First-principles data

compound	space group	method	cell volume per atom [Å³/atom]	observed
hafnium mononitride	P6_3/mmc	GGA-PBE	12	HfN (Fm-3m): volume = 11.53 Å³/atom (diffraction)